Calculations on orthorhombic CaMoN2 (No. 59) with r²SCAN yield a mean atomic volume of 13 Å³ per atom.
With GGA-PBEsol, we obtain for spinel GeNi2O4 (-1.5% axial strain in the [110] direction) a net spin moment of 0.6 μ_B/atom.
With r²SCAN, we obtain for Mn4GaTl (Cmmm) a DOS near EF (about ±0.2 eV) of 0.993 states/eV per atom.
Calculations on trigonal Ga6S3Se2Te (No. 156) ([1-100] axis strained by +1.5%, remaining dimensions unchanged) with r2SCAN+D3(BJ) yield an energy relative to the unstrained structure of 1.597 meV per atom and an applied uniaxial stress (σ > 0 for tension) of 1.615 GPa.
With PBEsol+DMFT, we obtain for hexagonal IrMoSi (No. 189) a largest local d moment surviving at long times in the paramagnet of 0.403 Bohr magnetons, a largest instantaneous d-shell moment m_inst of 1.819 Bohr magnetons and a quasiparticle mass enhancement of 1.333.
Calculations on hexagonal Cd3Ru2Y (No. 191) (P = 5 GPa) with HSE06 yield a mean atomic volume of 19 Å³ per atom.
Calculations on rhombohedral BiCa2I (No. 166) with MACE-MPA-0 (machine-learned potential) yield an E_form of -1.2 eV/atom.
Calculations on orthorhombic Mg3MnO4 (No. 65) with HSE06+BSE (remark: not the ground state) yield a binding energy E_bind of the lowest momentum-direct exciton of 0.488 eV and a 589 nm refractive index with excitonic contributions included of 1.804.
With rVV10, we obtain for triclinic CH3F2NOS (No. 2) (P = 2 GPa) a me* of 1.29 m₀.
Calculations on trigonal C6HfNb3Si2 (No. 156) with PET-MAD-S 1.6 (machine-learned potential) yield a bulk modulus B of 187 GPa.
Calculations on orthorhombic HfNb2Pd15Si3 (No. 65) (+0.8% axial strain in the [010] direction) with BEEF-vdW yield a DOS near EF (about ±0.4 eV) of 0.654 states/eV per atom.
With PET-OMAD-S (machine-learned potential), we obtain for skutterudite LaRu4Sb12 (+1.5% axial strain in the [001] direction) an energy relative to the unstrained structure of 2.491 meV per atom and an applied uniaxial stress (σ > 0 for tension) of 2.211 GPa.
With HISS, we obtain for rhombohedral AlBa2Ni (No. 160) (cell parameters taken from Ba2PtAl) a calculated VBM–CBM gap of 0.0 eV.
With rev-vdW-DF2, we obtain for hexagonal N (No. 194) (remark: doubtful: a reported test of magnetic order or of stability may not show what is said of it) an elastic tensor component C11 of 4.19 GPa, an elastic tensor component C12 of 2.12 GPa, an elastic tensor component C13 of 1.70 GPa, an elastic tensor component C33 of 8.98 GPa and an elastic tensor component C44 of -2.23 GPa. Experimentally, it has a C11 of 2.307 GPa (single crystal, 47.5 K, Brillouin scattering), a C12 of 1.454 GPa (single crystal, 47.5 K, Brillouin scattering), a C13 of 1.274 GPa (single crystal, 47.5 K, Brillouin scattering), a C33 of 2.488 GPa (single crystal, 47.5 K, Brillouin scattering) and a C44 of 0.378 GPa (single crystal, 47.5 K, Brillouin scattering).
With PET-MAD-S 1.6 (machine-learned potential), we obtain for rhombohedral Ni3Ti2V (No. 166) (-2% axial strain in the [1-100] direction) a mean atomic volume of 13 Å³ per atom.
Calculations on hexagonal AgLuSi (No. 189) with MACE-MPA-0 (machine-learned potential) yield a mean atomic volume of 19 Å³ per atom.
With optPBE-vdW, we obtain for orthorhombic LaMnRh2Y (No. 59) a net spin moment of 0.8 μ_B/atom.
With LDA, we obtain for monoclinic Pd2Si4TiZr (No. 6) ((001) plane strained biaxially by +1.5%) a DOS near EF (about ±0.2 eV) of 0.422 states/eV per atom.
Calculations on Ba2TiSnO6 (P4/mmm) with HSE06 yield a calculated VBM–CBM gap of 3.2 eV.
With GGA-PBEsol, we obtain for orthorhombic Al5As6Ga (No. 25) ((001) plane strained biaxially by +1.2%) (remark: doubtful) an average electronic part of the relative permittivity of 10.31 and an isotropically averaged refractive index n(λ → ∞) of 3.212.
Calculations on tetragonal AsFeO6Sr2 (No. 87) (ferromagnetic order) with GGA-PBEsol (remark: doubtful) yield an elastic tensor component C44 of 69.56 GPa and a median photon energy of the optical transitions of 4.582 eV.
With r²SCAN, we obtain for Cr2Ir2CoNi (Pm) a DOS near EF (about ±0.2 eV) of 0.935 states/eV per atom.
Calculations on trigonal CSi (No. 156) (+1% axial strain in the [1-100] direction) with mBJ yield an absorption edge at α = 10 μm⁻¹ of 5.564 eV, a reflectance R at λ = 589 nm of 18.69 %, a real part of the complex refractive index at 589 nm of 2.523, a 589 nm extinction coefficient of 0.000, a real part of the complex refractive index at 193 nm of 3.851 and a 193 nm extinction coefficient of 0.737. In the lab, unstrained CSi (trigonal) shows a refractive index of 2.654 (293 K).
With r²SCAN, we obtain for orthorhombic Ga2GeO5 (No. 58) (P = 20 GPa) a calculated VBM–CBM gap of 3.8 eV.
Calculations on Ga5Al3Se7S (P3m1) with HSE06+D3 yield a unit cell dimension a of 3.729 Å, a lattice constant c of 32.89 Å, a ρ of 4.253 g/cc, a mean distance to the closest neighbouring atom of 2.436 Å, a smallest first-neighbour distance of selenium of 2.435 Å and a longest Se–neighbour distance in the first coordination sphere of 2.453 Å.
With SevenNet-0 (machine-learned potential), we obtain for tetragonal AlNiSn (No. 107) an E_form of -0.2 eV/atom.
With HSEsol, we obtain for monoclinic CdO3Si (No. 14) ([010] axis strained by +2%, remaining dimensions unchanged) a me* of 0.38 m₀.
With r²SCAN, we obtain for MgNi6Ga (P4/mmm) a mean atomic volume of 11 Å³ per atom.
With GGA-PBEsol, we obtain for LiGeNO (Pmmn) an E_form of -1.1 eV/atom.
With SCAN0, we obtain for tetragonal CaMgRb2Sb2 (No. 115) (-0.5% axial strain in the [001] direction) a calculated VBM–CBM gap of 2.7 eV.
Calculations on cubic BiCoTi6 (No. 200) (P = 6 GPa) with PBEsol+SOC (remark: doubtful: the average over energy may be far from the value at the Fermi level itself, and can even change the other way) yield a DOS near EF (about ±0.2 eV) of 1.126 states/eV per atom.
Calculations on triclinic C10H6Cl2N2S2 (No. 2) (P = 4 GPa) with r2SCAN+D3(BJ)-ATM yield a calculated Eg^dir of 2.342 eV.